Computed values

hexagonal tin carbide (SnC) (P6_3mc) | DFT (r2SCAN) | mean electron effective mass 0.09 electron masses
fluorite CdF2, pressure: 4 GPa | PET-OMAD-S (machine-learned potential) | volume 12.6 Å³ per atom [measured: CdF2 (Fm-3m) at ambient pressure: volume = 13.03 Å³/atom (diffraction)]
orthorhombic WMoPt2 intermetallic (Pmm2) | EAM (force field) | lowest optical phonon at the zone centre (negative if imaginary) 11.98 cm⁻¹
rhombohedral magnesium cadmium tin oxide (MgCdSn2O6) (R3), pressure: 2.5 GPa | DFT-PBEsol | change in volume -1.706 %
cubic thallium tantalum selenide (Tl3TaSe4) (I-43m) | GW (G0W0@PBE) | calculated band gap 2.75 eV
orthorhombic C3 Ge2 Si5 (Imm2), uniaxially strained by +1% along [001] | PET-MAD-S 1.6 (machine-learned potential) | energy relative to the unstrained cell 0.838 meV/atom | uniaxial stress, positive in tension 1.964 GPa
MgSiN2 (R3m) | GW (G0W0@PBE) | calculated band gap 3.13 eV [measured: MgSiN2 (wurtzite-type superstructure, orthorhombic, Pna21): band gap = 5.6 eV (powder, X-ray absorption and emission spectroscopy)]
monoclinic Ge3 Pb1 Se4 (Pm), (001) biaxial strain, ε∥ = +3%, ε⊥ = 0 | r2SCAN+rVV10 | hole mass (harmonic mean over directions) 0.720 m_e | energy relative to the unstrained cell 11.24 meV/atom | mean in-plane stress, positive in tension 2.364 GPa
hexagonal CoCu intermetallic (P6_3/mmc) | DFT (LDA) | net magnetic moment 0.75 μB per atom
trigonal Hf2 S4 Se2 Zr1 (P3m1), (0001) biaxial strain, ε = -1% | PBE+D3(BJ) | volume 22.1 Å³ per atom
trigonal gallium aluminum phosphide (Ga2AlP3) (P3m1) | DFT (LDA) | static dielectric constant 11.8
Si2GeO6 (C222), at 5 GPa | DFT (LDA) (remark: doubtful) | hole mass (harmonic mean over directions) 2.555 m_e
tetragonal indium gallium arsenide (In4GaAs5) (I-4m2) | DFT-PBE | density 5.286 g/cm³ | mean distance to the nearest neighbour 2.630 Å | lattice constant a 4.314 Å | lattice constant c 30.50 Å | mean distance from the As site to its 4 nearest neighbours 2.643 Å
tetragonal lead hafnium tantalum oxide (Pb2HfTaO6) (P4/mmm) | MACE-MPA-0 (machine-learned potential) | formation energy -2.47 eV per atom
triclinic calcium carbide (CaC2) (P-1), input structure: variant 2 in space group P-1 | DFT-PBEsol (remark: doubtful) | calculated band gap 1.86 eV
orthorhombic W3Ag2 intermetallic (Fmmm) | PET-MAD-S 1.6 (machine-learned potential) | volume 16.4 Å³ per atom
tetragonal scandium gallium nitride (Sc2GaN3) (I4/mmm), lattice parameters set to Sc2AlN3 values | DFT-PBE | shear modulus (Hill average) 148.7 GPa | Young's modulus (Hill average) 365.8 GPa | elastic constant C11 429.1 GPa | elastic constant C12 84.69 GPa | elastic constant C13 149.0 GPa
orthorhombic tungsten molybdenum oxide (WMoO6) (Amm2), (001) biaxial strain, ε = +1% | DFT (r2SCAN) | volume 14.2 Å³ per atom
ZrTiCo2Bi2 (P-4m2), on the lattice of ZrTiCo2Sb2 | HSE03 | calculated band gap 1.14 eV
monoclinic F2 Fe1 O2 Ti1 (C2/c) | PBE+U | volume 11.9 Å³ per atom
monoclinic sodium lithium niobium oxide (Na3LiNb4O12) (C2), (001) biaxial strain, ε = -0.75% | DFT (r2SCAN) | volume 13.3 Å³ per atom
tetragonal Cu2Co5Ni intermetallic (P4/mmm) | EAM (force field) | lowest optical phonon at the zone centre (negative if imaginary) 73.40 cm⁻¹
AuBSe2 (P3m1), -3% biaxial strain in the (0001) plane | PBE+D3(BJ) (remark: doubtful) | mean Fermi velocity 9.909 10⁵ m/s
Ca2SrSnF8 (P4mm) | PBE+D3(BJ) | hole mass (harmonic mean over directions) 1.702 m_e